Simulation summary

Compound	Space group	Case	Theory	Remark	Highest optical phonon frequency at Γ [cm-1]	measured
B2 AuCd	#221	+2.4% biaxial strain in the (001) plane, other dimensions held	revPBE	without LO-TO splitting	104	-
tetragonal SrZrO2Br2	#99	-	PBE+D3(BJ)	without LO-TO splitting	521	-
Mg2TiGeO6	R3	-	MACE-MPA-0+D3(BJ) (machine-learned potential)	without LO-TO splitting	701	-
Cd4TeS3	P-43m	+2.4% uniaxial strain along [111]	Stillinger-Weber (force field)	without LO-TO splitting	362	-
monoclinic GaLu3O6	#8	-	PBEsol	without LO-TO splitting	671	-
rock-salt TaC	Fm-3m	+3% uniaxial strain along [001], other dimensions held	PBEsol	without LO-TO splitting	560	-
hexagonal diamond elemental silicon	#194	+1% uniaxial strain along [1-100]	LDA	without LO-TO splitting	513	unstrained Si (4-layer polytype, P63/mmc): highest zone-centre phonon 516 cm⁻¹ (powder, Raman at room temperature)
orthorhombic nickel monosilicide	#59	-2.25% uniaxial strain along [100], other dimensions held	PBEsol	without LO-TO splitting	422	NiSi (Pnma): highest zone-centre phonon 398 cm⁻¹ (film, Raman scattering at room temperature)
PbSnSTe	Pmm2	-	PBE	without LO-TO splitting	180	-
cubic hafnium(III) nitride	#225	on the lattice of NbN	PBEsol	without LO-TO splitting	605	-
rhombohedral Zn2ZrTiO6	#146	-	SevenNet-0 (machine-learned potential)	without LO-TO splitting	687	-
tetragonal NaBa2Ta3O10	#123	-	PBE	without LO-TO splitting	913	-
trigonal magnesium tin nitride	#156	-	PBEsol	without LO-TO splitting	658	-
orthorhombic In2SbCl	#31	+1% uniaxial strain along [010]	PET-OMat-S (machine-learned potential)	without LO-TO splitting	200	-
trigonal AgCuCl2	#156	-	PET-OMAD-S (machine-learned potential)	without LO-TO splitting	272	-
AlB2-type tantalum diboride	-	-	PBEsol	without LO-TO splitting	819	-
α-germanium(II) telluride	#160	-	r²SCAN	without LO-TO splitting	158	highest zone-centre phonon 127 cm⁻¹ (rhombohedral ferroelectric, Raman scattering)
dibismuth tritelluride	-	two-dimensional crystal, +1% biaxial strain in its plane	PBE	without LO-TO splitting	138	-
Ge2CO2	-	sheet	PBEsol	without LO-TO splitting	822	-
tetragonal In2ScTiO6	#87	-	MACE-MPA-0 (machine-learned potential)	without LO-TO splitting	740	-
orthorhombic CdHgMg2Se4	#25	+4.5% shear strain between [010] and [100]	PBE	without LO-TO splitting	269	-
rhombohedral LiFe6SnGe3	#160	-	SevenNet-l3i5 (machine-learned potential)	without LO-TO splitting	441	-
cubic AgInSn	#216	-	PBEsol	without LO-TO splitting	138	-
Fe3Co2Pt	P-3m1	-	MACE-MPA-0 (machine-learned potential)	without LO-TO splitting	255	-